Calculated properties

| formula | symmetry | system | theory | remark | highest zone-center phonon frequency [cm-1] | experiment |
|---|---|---|---|---|---|---|
| BrClH₂O₂Sr₂ | P3m1 | - | DFT (r2SCAN) | without LO-TO splitting | 3768 | - |
| LiYAuIn | F-43m | - | MACE-MPA-0 (machine-learned potential) | without LO-TO splitting | 312 | - |
| MnP-type GePt | Pnma | -1.5% biaxial strain in the (001) plane | DFT (PBEsol) | without LO-TO splitting | 257 | - |
| Hf2ZrAg | P4/mmm | - | PET-MAD-S 1.6 (machine-learned potential) | without LO-TO splitting | 164 | - |
| Bi2CrAlO6 | R3 | on the lattice of Bi2CrGaO6 | hybrid DFT (HSE06) | without LO-TO splitting | 705 | - |
| SrRh2B2N | I4/mmm | - | HSEsol | without LO-TO splitting | 1205 | - |
| AuBr₂K | P6₃/mmc | - | AM05 | without LO-TO splitting | 257 | - |
| CaCdK₂P₂ | P4̄m2 | - | DFT (PBEsol) | without LO-TO splitting | 293 | - |
| LiSeAsS | Pm | - | hybrid DFT (HSE06) | without LO-TO splitting | 417 | - |
| BeSe | P4/nmm | +1% uniaxial strain along [100], other dimensions held | GFN1-xTB (tight binding) | without LO-TO splitting | 500 | BeSe (F-43m): highest zone-centre phonon = 501 cm⁻¹ (film, Raman scattering) |
| Ca4GeS5 | I4 | - | DFT (PBEsol) | without LO-TO splitting | 257 | - |
| BiS₂Ti | P6̄m2 | - | DFT (PBEsol) | without LO-TO splitting | 412 | - |
| AuCdNi₂ | P4/mmm | +1% uniaxial strain along [100], other dimensions held | PET-MAD-S 1.6 (machine-learned potential) | without LO-TO splitting | 219 | - |
| orthorhombic perovskite GaLaO₃ | - | +1.5% shear strain between [001] and [010] | PET-MAD-S 1.6 (machine-learned potential) | without LO-TO splitting | 694 | - |
| Ni₄Pt | I4/m | - | DFT (r2SCAN) | without LO-TO splitting | 255 | - |
| In3BPSb3 | R3m | - | DFT (r2SCAN) | without LO-TO splitting | 527 | - |
| BeCuP | F4̄3m | - | MACE-MPA-0+D3(BJ) (machine-learned potential) | without LO-TO splitting | 375 | - |
| wurtzite CdO | - | +4.5% biaxial strain in the (10-10) plane, other dimensions held | DFT (r2SCAN) | without LO-TO splitting | 403 | unstrained CdO (rocksalt, Fm-3m): highest zone-centre phonon = 262 cm⁻¹ (infrared measurements) |
| Al₂MoPt₃ | P4/mmm | on the lattice of MoRh3Al2 | BEEF-vdW | without LO-TO splitting | 359 | - |
| InGaB2N4 | Amm2 | - | r²SCAN+D3(BJ)-ATM | without LO-TO splitting | 949 | - |
| MgRu₄Zr | F4̄3m | - | DFT (PBEsol) | without LO-TO splitting | 322 | - |
| Cu₄Si | I4/m | +2.25% uniaxial strain along [001], other dimensions held | PET-MAD-S 1.6 (machine-learned potential) | without LO-TO splitting | 267 | - |
| Cd₂S₃SeZn₂ | Cmm2 | - | DFT (PBEsol) | without LO-TO splitting | 293 | - |
| S₃Se₃Sn₂Zr | P3m1 | +1.5% uniaxial strain along [11-20] | rVV10 | without LO-TO splitting | 303 | - |